Formula; Space group; Case; Theory; Remark; Mean atomic volume [Å3/atom]; measured
FePd2Ag; P4/mmm, tetragonal; -; DFT (LDA); -; 13.9; -
CrAu3; Pm-3m; spins parallel; MS0; -; 16.4; -
C4H14Cl2CoN2O6; P2_1/c, monoclinic; -; DFT-r2SCAN; -; 10.1; volume 10.00 Å³/atom (120 K, diffraction)
Cd2Al2Se3Te2; P-3m1, trigonal; -1.5% (0001) biaxial strain; PET-MAD-S 1.6+D3(BJ) (machine-learned potential); -; 26.4; -
InNbPt2; P4/mmm, tetragonal; -; PET-OMAD-S (machine-learned potential); -; 16.7; -
PbSn2Te3; P-3m1, trigonal; -; mBEEF; -; 32.6; -
C8H6Br4; P-1; at 4 GPa; DFT (LDA); -; 11.3; C8H6Br4 (P-1) at ambient pressure: volume 14.70 Å³/atom (100 K, diffraction)
CePtSi; I4_1md, tetragonal; under an applied pressure of 3 GPa; DFT-PBEsol; -; 19.7; -
AgSn2Se3; C2/m, monoclinic; C2/m site ordering; MACE-MPA-0 (machine-learned potential); -; 24.9; -
Bi3S3O2; I4/mmm, tetragonal; -; r²SCAN+D3(BJ); -; 20.5; volume 20.31 Å³/atom (diffraction)
Ta5Cr2; R-3m, rhombohedral; +1.5% (0001) biaxial strain; DFT-r2SCAN; -; 16.4; -
C6H6N2O2; Pna2_1, orthorhombic; -; PET-OMat-S+D3(BJ) (machine-learned potential); -; 9.0; volume 9.22 Å³/atom (100 K, diffraction)
Y4GeBiSe2; Imma, orthorhombic; -1% (001) biaxial strain; DFT-PBEsol; -; 25.0; -
Ag2Cu5; R-3m, rhombohedral; -; EAM (force field); -; 13.5; -
C8H6O4; P-1, triclinic; under an applied pressure of 2 GPa; rVV10; -; 8.5; C8H6O4 (P-1) at ambient pressure: volume 9.85 Å³/atom (298 K, diffraction)
MnPt2Co3; C2/m, monoclinic; -; PET-OMat-S (machine-learned potential); -; 12.0; -
AgCu2GaS4; Pmn2_1, orthorhombic; uniaxial [001] strain of -2%; DFT-r2SCAN; -; 19.1; -
Mn4Pd5; I4/mmm, tetragonal; -; PET-OMat-S (machine-learned potential); not the ground state; 15.1; -
TiRuPt2Si5; P3m1; +1.5% uniaxial strain along [0001]; DFT-r2SCAN; -; 16.0; -
GaAl2B2Sb5; R3m, rhombohedral; under an applied pressure of 2 GPa; MACE-MPA-0 (machine-learned potential); -; 24.3; -
Zr4InBi; Cmmm, orthorhombic; +3% (100) biaxial strain; DFT-r2SCAN; -; 23.9; -
TaRh; P4/mmm, tetragonal; -; DFT-PBEsol; -; 15.5; -
ScTiN; P-6m2, hexagonal; under an applied pressure of 10 GPa; DFT-r2SCAN; -; 13.1; -
ZrWSn2S8; C2/m, monoclinic; -; DFT-r2SCAN; -; 23.6; -
C6H9BF3NO; P2_1/c, monoclinic; -; SevenNet-l3i5+D3(BJ) (machine-learned potential); -; 8.8; volume 9.22 Å³/atom (98 K, diffraction)
YSc2Al2N5; R3m, rhombohedral; -; DFT-r2SCAN; -; 10.8; -
Rb2TeCl4Br2; I4/mmm, tetragonal; uniaxial [110] strain of +0.8%; DFT-PBEsol; -; 30.9; -
Ce2YMn4Sn4; Immm, orthorhombic; -; PET-OMat-S (machine-learned potential); -; 22.2; -
SnPt3S3Se5; Pm, monoclinic; +2% (001) biaxial strain; rev-vdW-DF2; -; 21.2; -
PdAu6Sn; I4/mmm; -; DFT (LDA); -; 17.0; -
WTa2Al8; C2/m, monoclinic; -; PET-MAD-S 1.6 (machine-learned potential); -; 15.4; -
CGa4I6O; R3m, rhombohedral; under an applied pressure of 1 GPa; vdW-DF3-opt2; -; 32.2; -